Simulation summary

crystal, symmetry, system, measured, method, remark, result
ZrPI, -, sheet, -, GGA-PBEsol, -, unit-cell parameter a 3.838 Å; z_max − z_min of the atomic positions 3.250 Å
Th₂Al, -, "film, in (101) orientation,, about 11 Å thick, with Sc for the outermost Th", -, GGA-PBEsol, -, theoretical band gap Eg 0.00 eV
beta-Si3N4, P63/m, "neutral N vacancy (site 2 of 2), 28-atom cell", undoped Si3N4 (amorphous): band gap 5.0 eV (298 K), LDA, -, theoretical largest energy gap near the Fermi level 1.351 eV; theoretical highest occupied to lowest unoccupied eigenvalue gap 0.000 eV
trigonal Mo₂STe₃, P-3m1, "point defect Nb_Mo (next to 6 Te), 1 in 12", -, LDA, doubtful: it includes the strain energy of another functional's geometry, substitution energy E_sub -0.54 eV
orthorhombic ZrSi₂N₄, Imma, -, -, PET-OMAD-S (machine-learned potential), -, enthalpy of formation -1.00 eV per atom
ZrTiO4, I-4m2, "neutral O vacancy (next to 2 Ti and 1 Zr), under +1.6% of biaxial strain in the (001) plane, 30-atom cell, from the pure elements", -, RPBE, doubtful: it includes the strain energy of another functional's geometry, E_form 4.72 eV
monoclinic YLuGe₂O₇, C2, -, -, r²SCAN, doubtful, harmonic mean of the directional hole effective masses 2.265 m_e
chalcopyrite zinc silicon diphosphide(110) surface, -, 3.8 Å film, -, LDA, -, electron affinity 4.54 eV
monoclinic InGa₅AsSb₅, Cm, -, -, GGA-PBEsol, doubtful: it includes the strain energy of another functional's geometry, alloy formation enthalpy from the Cm parent compounds Ga₆AsSb₅ and In₆AsSb₅ 7.087 meV atom⁻¹
tetragonal Ca₂ZnCdO₄, P-42m, -, -, GGA-PBE, doubtful, harmonic mean of the directional hole effective masses 2.615 m_e
Al7Mo, Pm-3, "neutral H interstitial, 32-atom cell", -, optB86b-vdW, -, D(E) averaged from about 0.4 eV below to about 0.4 eV above EF 0.270 states/eV per atom
trigonal LaAgZnAs₂(11-20) surface, P3m1, 6.4 Å film, -, PBE+D3(BJ), doubtful: it includes the strain energy of another functional's geometry, γ_surf 1.05 J/m2
trigonal In₃Al₃Sb₂PAs₃, P31m, -, -, SevenNet-0 (machine-learned potential), -, bulk modulus B0 53 GPa
Ta2O5, Cmmm, -, Ta2O5 (phase not stated): band gap 4.0 eV, HSE06@PBE, -, theoretical largest energy gap near the Fermi level 3.950 eV; theoretical highest occupied to lowest unoccupied eigenvalue gap 3.950 eV
ZnSiN2, R3m, -, -, LDA, -, enthalpy of formation -1.03 eV per atom
orthorhombic C (carbon), Fmmm, "atomically thin sheet, 4 layers", "C (graphene): band gap 0.0 eV (monolayer, large-area graphene, zero-gap)", HSE06, -, theoretical band gap Eg 0.00 eV
beta-gallium(III) nitride(110) surface, -, 9.5 Å film, -, PET-OMat-S (machine-learned potential), -, γ_surf 1.74 J/m2
AlBP2, R3m, "neutral Al vacancy, 28-atom cell", -, GGA-PBEsol, "doubtful: the moment doesn't fit the electron count, so bands are partly filled on this k-mesh", theoretical highest occupied to lowest unoccupied eigenvalue gap 0.000 eV
tetragonal perovskite strontium hafnium oxide(100) surface, -, 11.4 Å film, -, GGA-PBE, -, E_vac − E_VBM 6.07 eV
wurtzite AlN, P63mc, "(11-20) surface, 9.4 Å film", "AlN (P63mc): ionisation energy 9.5 eV (air-exposed epitaxial film, unchanged after sputter and anneal, synchrotron ARUPS)", GGA-PBEsol, -, E_vac − E_VBM 5.89 eV
monoclinic CdZn₅S₄Te₂, Cm, -, -, MACE-MPA-0+D3(BJ) (machine-learned potential), -, average volume per atom 22.9 Å^3/atom
orthorhombic K₂ZrO₃ (potassium metazirconate), Pnma, -, -, HSE06@PBE, -, theoretical largest energy gap near the Fermi level 5.344 eV; theoretical highest occupied to lowest unoccupied eigenvalue gap 5.344 eV
Mn2InB2, Cmmm, -, -, PET-OMat-S (machine-learned potential), -, enthalpy of formation -0.19 eV per atom
rhombohedral NiFe, R-3m, "point defect V_Ni⁰, 32-atom cell", -, GGA-PBEsol, -, D(E) averaged from about 0.4 eV below to about 0.4 eV above EF 1.115 states/eV per atom; spin polarisation in the vicinity of the Fermi level -39.82 %; net μ_spin per cell 49.64 μB; largest atomic spin magnetic moment 2.505 μB
tetragonal MgO (magnesia), P4₂/mnm, -, MgO (Fm-3m): volume 9.34 Å³/atom (diffraction), GGA-PBE, -, average volume per atom 12.7 Å^3/atom
Mo₃Se₅S, -, atomically thin sheet, -, PET-MAD-S 1.6 (machine-learned potential), -, mean in-plane stiffness (2D Young's modulus) 102.9 N/m
monoclinic Pt₂SSeTe₂, Pm, "point defect V_S⁰, 24-atom cell", -, rev-vdW-DF2, -, D(E) averaged from about 0.4 eV below to about 0.4 eV above EF 0.374 states/eV per atom
orthorhombic CoPtNi, Imm2, -, -, EAM (force field), -, bulk modulus B0 205 GPa
orthorhombic GeSi₅(010) surface, Imm2, "11.6 Å film, hydrogen-capped", -, GGA-PBEsol, -, electron affinity 3.71 eV
Ge2Sn, P-3m1, "(11-20) surface, 4.2 Å film, hydrogen-capped", -, r²SCAN, doubtful: it includes the strain energy of another functional's geometry, excess energy per unit surface area vs. the bulk and free H₂ molecules 0.358 J/m2
rhombohedral Al₂O₃ (aluminium oxide), R-3, "point defect Hᵢ⁰, 40-atom cell, O-rich", -, r²SCAN, doubtful: it includes the strain energy of another functional's geometry, E_form 5.35 eV
alpha-quartz silicon dioxide(0001) surface, P3₂21, 9.1 Å film, "SiO2 (quartz, P3121): mean surface energy 0.78 J/m² (powder)", GGA-PBE, doubtful: it includes the strain energy of another functional's geometry, γ_surf 2.23 J/m2